KSrCrF6 [P63] | r2SCAN+U | calculated least direct gap 4.32 eV
Cs₂SbICl₅ [P4/mmm] | HSEsol | calculated band gap 0.88 eV
ReZrTe [P4/nmm] | r2SCAN+rVV10 | magnetic moment 0.00 μB/atom
MgCaBaTe₃ [Cmcm] | r2SCAN meta-GGA | density 4.62 g/cm³ | energy above competing phases 30 meV/atom | cohesive energy 3.78 eV/atom
NbI5 [P63/mmc] | optB86b-vdW | volume 46.6 Å³/atom [expt.: NbI5 (P-1): volume 37.95 Å³/atom (diffraction)]
PaGe₃ [Pm3̄m] | PBEsol, quasi-harmonic to first order | mean linear thermal expansion at 300 K by PBEsol 11.3 10⁻⁶/K | mean linear thermal expansion from 300 to 1000 K by PBEsol 11.8 10⁻⁶/K | mean Grüneisen parameter at 300 K by PBEsol 1.81 | thermal pressure coefficient at 300 K by PBEsol 3.92 MPa/K
NbNa₂SbO₆ [Imma] | r2SCAN meta-GGA | formation energy -2.19 eV/atom
fluorite-type PtSn2 [Fm-3m] | DFT (PBE) | bulk modulus 91 GPa
antiperovskite IrMn₃N | r2SCAN, by a search for non-collinear orders | net moment with spins free to turn 0.00 μB per formula unit
Tc₂MnMgO₆ [R3] | r2SCAN+U | volume 10.8 Å³/atom
In₂BaTe₄ [P4/nbm] | r2SCAN meta-GGA | formation energy -0.98 eV/atom
TaTiAlO₆ [P2] | r2SCAN meta-GGA | cohesive energy 6.93 eV/atom